Computed values

Compound; Space group; System; Method; Remark; Calculated bandgap [eV]; experiment
CuNbO3; No. 12; +4.5% uniaxial strain along [100]; r²SCAN; -; 1.22; unstrained CuNbO3 (monoclinic, C2/m): band gap 2.0 eV
AgPtCuAl5; No. 99; +1.5% uniaxial strain along [001]; HSE06; -; 0.00; -
HfPdFeGa; No. 119; +1.2% shear strain between [001] and [110]; HSE06; -; 0.00; -
WC-type MoC; -; +3.6% shear strain between [0001] and [11-20]; TM; -; 0.00; unstrained MoC (phase not stated): band gap 0 eV (a metal, no gap)
InCr4NiSe8; No. 216; -; HSE12; doubtful; 0.00; -
wurtzite CdS; P63mc; -; DD-r2SCANH; -; 2.54; band gap 2.42 eV
C2F3N; No. 36; at 3 GPa; HSE06+D3; -; 8.71; -
Co7Sn; No. 225; -; LAK; -; 0.00; -
Ru2NiAl3; P4/mmm; on the lattice of Fe2NiAl3; PBEsol+DMFT; -; 0.00; -
Ca4ZnO5; No. 79; +1.5% biaxial strain in the (001) plane; r²SCAN; -; 3.62; -
Mg4ZnSe5; R3m; -; r²SCAN; -; 2.55; -
BaTi2InO6; No. 8; -; HSE06; -; 1.13; -